Simulation summary

- SrMg2In (F-43m): r²SCAN (remark: without LO-TO splitting) highest zone-center phonon frequency 193 cm⁻¹
- FrNa2AsTe4 (I-42m): r2SCAN+D3(BJ) volume 39 Å³ per atom
- MoZrTa2Si2 (Fmm2): LDA volume 16 Å³ per atom
- HgZn3SeTe2S (Pm): LDA formation energy -0.5 eV per atom
- Li2CrOCl5 (Cm): r²SCAN volume 22 Å³ per atom
- CdBeSe2 (I-42d): PET-OMAD-S (machine-learned potential) elastic constant C44 37.81 GPa, Poisson's ratio (Hill average) 0.304, longitudinal speed of sound in a polycrystal 4.313 km/s, transverse speed of sound in a polycrystal 2.289 km/s, elastic Debye temperature 273.1 K
- ordered MnS0.25Te0.75 (R3m): PET-OMat-S (machine-learned potential) (remark: not the ground state) formation energy -0.1 eV per atom
- TiNi3Cu2 (P4/mmm): r2SCAN+SOC volume 12 Å³ per atom
- orthorhombic Ag3Sn, -1.5% axial strain in the [010] direction: r²SCAN (remark: doubtful) density of states within about 0.2 eV of the Fermi level 0.254 states/eV per atom
- BiSO3F (P21/m): HSE06 lowest optical phonon at the zone centre (negative if imaginary) 41.95 cm⁻¹
- NbZr2Zn3 (P4/mmm): PBEsol (remark: doubtful: two programs disagree under PBEsol) Drude plasma energy (along c) 2.870 eV, resistivity times mean free path, ρλ (along c) 22.19 10⁻¹⁶ Ω m²
- Sc2SiO5 (I41/amd): mBEEF mean electron effective mass 0.86 electron masses
- SnPbSi6 (P-42m): r²SCAN (remark: without LO-TO splitting) highest zone-center phonon frequency 452 cm⁻¹
- Ti2W (I4/mmm): HSE06 (remark: without LO-TO splitting) highest zone-center phonon frequency 281 cm⁻¹
- ordered In0.625Al0.375P (Cm): DSH computed smallest direct gap 2.315 eV
- Mo2P3 (P-6m2): optPBE-vdW volume 16 Å³ per atom
- GeMoO4 (I41md): r²SCAN net magnetic moment 0.3 μB per atom
- Mg5S3Se2 (Cm), +2.4% biaxial strain in the (001) plane: DD-PBE0 computed band gap 4.5 eV
- Ba5Ga (P4/mmm): r²SCAN lattice constant a 4.226 Å, lattice constant c 18.39 Å, density 3.824 g/cm³, mean distance to the nearest neighbour 3.871 Å, mean distance from Ga to its 8 nearest neighbours 3.516 Å
- Co3Nb2O8 (P-1): SevenNet-l3i5 (machine-learned potential) shear modulus (Hill average) 44.52 GPa, Young's modulus (Hill average) 119.4 GPa, Poisson's ratio (Hill average) 0.341, longitudinal speed of sound in a polycrystal 5.811 km/s, transverse speed of sound in a polycrystal 2.852 km/s, elastic Debye temperature 423.1 K
- hafnium dioxide (C2/m): HSE06 computed smallest direct gap 6.519 eV [experiment: HfO2 (phase not stated): smallest direct gap 5.9 eV]
- CuSn (P6/mmm): HSE06 (remark: without LO-TO splitting) highest zone-center phonon frequency 191 cm⁻¹
- AgTaS3 (Cmcm): PBEsol density of states within about 0.2 eV of the Fermi level 0.050 states/eV per atom, shear modulus (Hill average) 39.93 GPa, Young's modulus (Hill average) 105.3 GPa, Poisson's ratio (Hill average) 0.319, longitudinal speed of sound in a polycrystal 4.588 km/s, transverse speed of sound in a polycrystal 2.365 km/s
- silver aluminum disulfide (P3m1), ε_biax = +3% in the (0001) plane: r²SCAN volume 19 Å³ per atom [experiment: unstrained AgAlS2 (P3m1): volume 18.14 Å³/atom (diffraction)]